We ran PBEsol on YCdAsO (P4/nmm) and found that its shear modulus (Hill average) is 35.34 GPa, its Young's modulus (Hill average) is 91.93 GPa, its elastic constant C11 is 165.4 GPa, its elastic constant C12 is 45.50 GPa and its elastic constant C13 is 45.51 GPa.

We ran WC on MnB4 (Immm) (spins parallel) and found that its density of states within about 0.4 eV of the Fermi level is 0.176 states/eV per atom, its spin polarisation near the Fermi level is -5.41 % and its largest spin moment on one atom is 0.551 μB.

We ran PBEsol on AgPd2Zn (Fm-3m) (at the lattice parameters of MgPd2Zn) and found that its density of states within about 0.2 eV of the Fermi level is 0.197 states/eV per atom and its mean Fermi velocity is 9.114 10⁵ m/s.

When Li2Sn3PbTe6 (C2/m) is calculated with r²SCAN, the density of states within about 0.4 eV of the Fermi level is 0.362 states/eV per atom.

We ran PET-OMAD-S+D3(BJ) (machine-learned potential) on C8H7BrO2 (P-1) and found that its volume is 10.0 Å³ per atom. When C8H7BrO2 (P-1) is measured, the volume is 10.70 Å³/atom (173 K, diffraction).

We ran HSE06 on Au3Cu (Pm-3m) and found that its Poisson's ratio (Hill average) is 0.392, its longitudinal speed of sound in a polycrystal is 3.337 km/s, its transverse speed of sound in a polycrystal is 1.405 km/s and its elastic Debye temperature is 186.6 K.

We ran HSE06 on KAu2P (I-42d) (+1.5% biaxial (001) strain at constant perpendicular cell length) (remark: doubtful) and found that its calculated band gap is 1.64 eV.

We ran HSE06 on orthorhombic CdP2 (at 4 GPa) and found that its mean electron effective mass is 0.47 electron masses.

We ran r²SCAN on La3Li2Sn2 (Immm) (-1.2% biaxial strain in the (001) plane) and found that its calculated band gap is 0.00 eV.

When Ni2AuSn4 (R-3m) (at 8 GPa) is calculated with BLYP, the density of states within about 0.2 eV of the Fermi level is 0.348 states/eV per atom.

When NbVSi3C5 (P3m1) is calculated with SevenNet-l3i5 (machine-learned potential), the bulk modulus is 189 GPa.

We ran r²SCAN on RbCuMnTe2 (I-4m2) and found that its largest spin moment on one atom is 4.313 μB.

When CuInSn6 (R-3) is calculated with PBEsol, the density is 7.304 g/cm³, the mean distance to the nearest neighbour is 2.686 Å, the lattice constant a is 6.816 Å, the lattice constant c is 15.10 Å and the mean distance from the In site to its 6 nearest neighbours is 3.027 Å.

We ran r2SCAN+SOC on Pd3Sb2S8 (P-3m1) and found that its mean electron effective mass is 0.41 electron masses.

When TiSnPtS6 (P3m1) (under biaxial strain of +0.8% in the (0001) plane) is calculated with ωB97X, the calculated band gap is 5.21 eV.

When Li4HfS4 (I-42m) is calculated with PBEsol, the calculated smallest direct gap is 3.469 eV.